DFT results

Calculations on Ga5BP4Sb2 (space group P3m1) with MS1 yield a volume of 22 Å³ per atom. With PET-OMAD-S (machine-learned potential), we obtain for HfAgScS4 (space group Imma) (uniaxial [010] strain of -1%) a volume of 21 Å³ per atom. Calculations on Bi2Sc4SeS (space group I-4m2) with DFT-r2SCAN yield a volume of 23 Å³ per atom. With DFT-r2SCAN, we obtain for Al2CoLu (space group Cmcm) a volume of 17 Å³ per atom. Experimentally, unstrained AgCd (Pm-3m) has a volume of 18.46 Å³/atom (diffraction). With DFT-PBEsol, we obtain for AgCd (space group Pm-3m) (+1.5% biaxial strain in the (001) plane) a volume of 18 Å³ per atom. With r2SCAN+D3(BJ), we obtain for In5Ag (space group I4/mcm) (at a pressure of 3 GPa) a volume of 23 Å³ per atom. When C28H30O2S2 (P-1) at ambient pressure is measured, the volume is 9.95 Å³/atom (293 K, diffraction). With HSE06+D3(BJ), we obtain for C28H30O2S2 (space group P-1) (at a pressure of 1.5 GPa) a volume of 8 Å³ per atom. Experiment gives unstrained MgSiP2 (I-42d) a volume of 20.65 Å³/atom (diffraction). With DFT-PBEsol, we obtain for chalcopyrite MgSiP2 (space group I-42d) (uniaxial [110] strain of -1.5%) a volume of 21 Å³ per atom. With CHGNet 0.3.0 (machine-learned potential), we obtain for Ta2YLaO8 (space group P2) a volume of 13 Å³ per atom. With TM, we obtain for CuPt (space group Pmma) a volume of 13 Å³ per atom. Calculations on CCl2F3I (space group Cmce) (-1.2% uniaxial strain along [001]) with r2SCAN+D3(BJ)-ATM yield a volume of 21 Å³ per atom. Calculations on RuPN (space group Pmn21) (Pm order) with PET-OMat-S (machine-learned potential) yield a volume of 12 Å³ per atom. With DFT-PBEsol, we obtain for CoIr4Ru3 (space group Amm2) (uniaxial [100] strain of -1.5%) a volume of 13 Å³ per atom. With DFT-r2SCAN, we obtain for Li2PbSn (space group F-43m) a volume of 24 Å³ per atom. Calculations on μ-phase Ni6Ta7 with HSE12s yield a volume of 14 Å³ per atom. As measured, HgS (F-43m) has a volume of 25.05 Å³/atom (diffraction). With Stillinger-Weber (force field), we obtain for zinc-blende HgS a volume of 25 Å³ per atom.